First-principles data

crystal & symmetry & case & method & remark & result & expt. \\
\hline
B$_{5}$Bi$_{2}$As$_{2}$Sb & R3m, #160 & -1% (0001) biaxial strain & r2SCAN & - & lattice constant a 3.616 Å; lattice constant c 44.99 Å; density 7.271 g/cm³; mean distance to the nearest neighbour 2.160 Å; shortest distance from Sb to its first shell of neighbours 2.233 Å; longest distance from Sb to its first shell of neighbours 2.240 Å & - \\
NbAl & Cmmm, #65 & - & PET-OMAD-S (machine-learned potential) & - & volume 16.4 Å³/atom & - \\
AlIn3NP2As & Pm & - & GFN1-xTB (tight binding) & - & highest zone-centre vibration of the computed cell 390.8 cm⁻¹; energy of mixing from Al4NP2As and In4NP2As in the Pm structure -124.7 meV/atom & - \\
AgCuSi & F-43m, #216 & - & SevenNet-l3i5 (machine-learned potential) & without LO-TO splitting & highest zone-center phonon 263 cm-1 & - \\
Li2ThSnSe4 & P2/m & - & PBEsol & doubtful & static dielectric constant 33.8 & - \\
Pt$_{7}$Cu & Fm-3m, #225 & - & PBEsol & - & resistivity at 300 K 8.3 μΩ cm & - \\
lithium oxide & P4$_{2}$/mnm, #136 & -1.2% (110) biaxial strain & r2SCAN & without LO-TO splitting & highest zone-center phonon 730 cm-1 & unstrained Li2O (antifluorite, Fm-3m): highest zone-centre phonon 520 cm⁻¹ (powder, Raman spectroscopy) \\
zirconium monoboride & Cmcm, #63 & - & r2SCAN & - & density of states within about 0.2 eV of the Fermi level 0.684 states/eV per atom; mean Fermi velocity 3.708 10⁵ m/s; shear modulus (Hill average) 130.9 GPa; Young's modulus (Hill average) 313.7 GPa; Poisson's ratio (Hill average) 0.198; longitudinal speed of sound in a polycrystal 7.460 km/s & - \\
PbCdS2 & R-3m & - & PBEsol & without LO-TO splitting & highest zone-center phonon 251 cm-1 & - \\
CsRbKBi & F-43m, #216 & - & PET-MAD-S 1.6+D3(BJ) (machine-learned potential) & - & bulk modulus 14 GPa & - \\
Hf2ZrRh & P4/mmm & +0.8% uniaxial strain along [110] & r2SCAN & - & volume 19.8 Å³/atom & - \\
Li$_{4}$NI & R-3m, #166 & - & PBEsol & doubtful & hole mass (harmonic mean over directions) 0.882 m_e & - \\
YAu3Ge & P4mm & - & PBEsol & - & formation energy -0.50 eV/atom & - \\
Hf$_{2}$ZrVN$_{4}$ & P-6m2, #187 & - & PET-MAD-S 1.6 (machine-learned potential) & - & volume 10.9 Å³/atom & - \\
GeBi$_{2}$Te$_{4}$ & R-3m, #166 & ε = +1.5% along [1-100], all other strain components zero & r2SCAN+rVV10 & without LO-TO splitting & highest zone-center phonon 150 cm-1 & unstrained GeBi2Te4 (R-3m): highest zone-centre phonon 159.8 cm⁻¹ (single crystal, 4 K, Raman scattering) \\
CuZn$_{2}$AlTe$_{4}$ & I-42m, #121 & - & PET-OMat-S (machine-learned potential) & - & lowest optical phonon at the zone centre (negative if imaginary) 53.95 cm⁻¹; mean lattice thermal conductivity at 300 K 8.175 W/(m K); lattice thermal conductivity across the c axis at 300 K 8.318 W/(m K); lattice thermal conductivity along the c axis at 300 K 7.890 W/(m K); mean lattice thermal conductivity at 300 K with a single isotope of each element 8.371 W/(m K) & - \\